Computed values

r2SCAN, from the Fermi surface run on orthorhombic ZrVP in Pnma finished: average plasma frequency = 2.71 eV
r2SCAN+U run on tetragonal NaBaCo2O4 in I-4 finished: wavenumber of the softest optical mode at Γ across the two spin configurations = 126 cm-1
optB86b-vdW run on GeBr2 in Pnnm finished: magnetization M = 0.00 μB/atom
r2SCAN run on PtB in P63/mmc finished: mass density = 15.54 g/cm^3, energy above the convex hull of competing phases = 280 meV atom⁻¹, atomisation energy per atom = 5.87 eV/atom, density of states at the Fermi level = 0.43 per eV per atom [measured: density 17.25 g/cm³ (hexagonal, theoretical density from lattice)]
r2SCAN run on Zr2SnB2 in Cmmm finished: formation energy = -0.70 eV/atom
HSE06 run on monoclinic Mg4ScPS4 in Cm finished: volume = 17.9 Å3/atom
a learned potential, quasi-harmonic to first order, on a structure that the potential relaxed and DFT didn't run on Zr3Ti2NiSb3 in P63/mcm finished: MLIP-predicted c-axis CTE at 300 K = 12.4 ppm/°C
isotropic Eliashberg theory in PBEsol run on tetragonal SrN2 in I4/mmm finished: superconducting transition temperature from isotropic Eliashberg theory = 0.0 K
r2SCAN+rVV10 run on rhombohedral KCoO2 in R-3m finished: volume = 10.9 Å3/atom [measured: KCoO2 (P4/nmm): volume 14.36 Å³/atom (diffraction)]
r2SCAN+rVV10 run on AlOs(CN)5 in Imm2 (remark: without LO-TO splitting) finished: highest optical phonon frequency at Γ = 2246 cm-1
isotropic Eliashberg theory in PBEsol run on orthorhombic HfRhSi in Pnma finished: superconducting transition temperature from isotropic Eliashberg theory = 2.7 K
r2SCAN run on trigonal Ca2N in P-3m1 finished: K_0 = 36 GPa, shear modulus of elasticity = 14 GPa, Young's modulus (Y) = 36 GPa [measured: Ca2N (R-3m): bulk modulus 45 GPa (synchrotron powder XRD in a diamond-anvil cell at room temperature)]
r2SCAN run on tetragonal Th3Si4 in P-4m2 finished: magnetization M = 0.00 μB/atom
r2SCAN+rVV10 run on trigonal HgSnCl2 in P-3m1 finished: formation energy = -0.50 eV/atom
r2SCAN run on hexagonal NbHS2 in P6_3/mmc finished: calculated band gap = 2.11 eV
PBEsol run on B2 YZn in Pm-3m finished: electrical resistivity of a square nanowire 8 nm wide at 300 K = 74.2 μΩ·cm